indium scandium nitride (In3Sc2N5) [C2/m], +3% strain applied along the [001] axis by HSE06 => calculated lowest direct band-gap energy E_dir 2.542 eV
sodium manganese oxide (NaMnO2) [P2/c], +0.75% strain applied along the [001] axis by HSE06 => max. atomic spin moment ms 3.716 Bohr magnetons; vs measured: unstrained NaMnO2 (C2/m): ordered moment 2.92 μB (for Mn)
Sc-Ti-Mn-Pt compound Sc4TiMnPt6 [P-3m1], constrained to the Sc4TiMnNi6 lattice by r2SCAN => mean nearest-neighbour distance 2.600 angstrom, ⟨d⟩ from the Pt site to its 12 NNs 2.705 angstrom
La2Sc3LuO9 [P3m1] by SevenNet-0 (machine-learned potential) => minimum optical phonon frequency ω_min at the Γ point (imaginary modes negative) 48.25 cm-1
Nb-Pb compound Nb10Pb7 [P-31m] by AM05 => D(E) averaged from about 0.4 eV below to about 0.4 eV above EF 0.662 states/eV per atom
lanthanum lutetium tantalum oxide (LaLu2TaO7) [Cmcm], (001)-plane biaxial strain: +1.5%, cell clamped out of plane by r2SCAN0 => calculated band-gap energy 6.18 eV
magnesium mercury sulfide (MgHg4S5) [P3m1], -3% strain along [1-100], no Poisson relaxation by MACE-MPA-0 (machine-learned potential) => energy relative to the unstrained structure 5.207 meV/atom, uniaxial stress (tension positive) -2.122 GPa
Mn5Co6Ga [Cmmm] by PBEsol => minimum optical phonon frequency ω_min at the Γ point (imaginary modes negative) 129.6 cm-1
lithium potassium lead chloride (LiKPb2Cl6) [R3] by PBEsol => heat of formation -1.45 eV atom⁻¹
SnSi5Ge6 [C222] by GFN1-xTB (tight binding) => minimum optical phonon frequency ω_min at the Γ point (imaginary modes negative) 52.40 cm-1
Al4B3P3As4 [R3m] by MACE-MPA-0 (machine-learned potential) => heat of formation -0.06 eV atom⁻¹
CuWO3F2 [P2_1/m] by BEEF-vdW (remark: doubtful: the k-points may have missed a band edge, or a crossing of bands) => calculated band-gap energy 0.87 eV
scandium telluride (ScTe4) [P4/mcc] by MACE-MPA-0 (machine-learned potential) => incompressibility 17 GPa
Co-Ni-Al compound Co2NiAl2 [R3m] by PET-OMat-S (machine-learned potential) (remark: without LO-TO splitting) => highest Γ-point phonon frequency 381 cm-1
calcite-type FeBO3 [R-3c], +2% strain applied along the [0001] axis by r2SCAN+rVV10 => max. atomic spin moment ms 4.112 Bohr magnetons; vs measured: unstrained FeBO3 (R-3c): ordered moment 4.7 μB (for Fe, 77 K)
lanthanum copper antimonide (La3Cu3Sb4) [I-43d], under biaxial strain of -0.75% in the (110) plane by PBEsol => median photon energy of the optical transitions 2.093 eV, energy relative to the unstrained structure 1.454 meV/atom, mean in-plane stress σ∥ (positive = tensile) -1.317 GPa
Hf2TeSeH2Br2 [Pm] by SevenNet-l3i5+D3(BJ) (machine-learned potential) => minimum optical phonon frequency ω_min at the Γ point (imaginary modes negative) 74.20 cm-1
Ag2CoGeSe4 [Pmn2_1] by HSE06 (remark: not the ground state) => heat of formation -0.41 eV atom⁻¹
In3NAsSb [Cm], 56% unlike-species pairs, Cm ordering by PBEsol => volume 25.0 Å³ per atom
La-Mg-Zn compound La2Mg5Zn3 [C2], constrained to the La2Zn3Ag5 lattice by optB88-vdW => D(E) averaged from about 0.2 eV below to about 0.2 eV above EF 0.704 states/eV per atom
MgCdZnSe3 [P63mc], at 6 GPa by r2SCAN => electron effective mass m* 0.15 m_e
rubidium zinc indium chloride (RbZnInCl6) [P312], constrained to the CsZnInCl6 lattice by GW (G₀W₀@r2SCAN) => calculated band-gap energy 6.47 eV
V-W compound V6W [R-3] by PET-OMAD-S (machine-learned potential) (remark: without LO-TO splitting) => highest Γ-point phonon frequency 255 cm-1
Nb2Pb [I4/mmm] by PET-MAD-S 1.6 (machine-learned potential) => C44 59.52 GPa, ν_VRH 0.302, longitudinal sound speed in the polycrystalline material 4.375 km/s, aggregate shear-wave velocity VS 2.328 km/s, θD^el 285.3 K